Compound & Symmetry & Case & Method & Remark & Result & expt. \\
\hline
Sr3Ni2In3 & C2/m & (100) surface & RPBE & - & adsorption energy of H by RPBE -0.25 eV; adsorption energy of OH by RPBE -1.45 eV; adsorption energy of H less that of OH by RPBE 1.20 eV & - \\
Sc4ZrN5 & Immm & - & r²SCAN & 100% if the elements aren't told apart & share of the equilibrium shape on its main form of face 67 % & - \\
Fe4Pt & I4/m & double counting: fixed, kelvin: 600 & r2SCAN+DMFT at 600 K with a fixed double counting & - & magnetic ions' share of the states at the poorer edge of the gap by DMFT, taken as 0 if there is no gap or a wide band sets it 0.00 % & - \\
copper diphosphide & P21/c & non-spin-polarized & r²SCAN & - & volume 16.0 Å³ per atom & CuP2 (P21/c): volume 16.14 Å³/atom (diffraction) \\